First-principles data

At the DFT-PBEsol level, tetragonal FeSi2 shows a volume of 12.3 Å³ per atom. Measurements on it find a volume of 12.47 Å³/atom (diffraction).
According to DFT-PBEsol, ZnBa2AsSb (space group P21/m, No. 11) has an incompressibility of 30 GPa.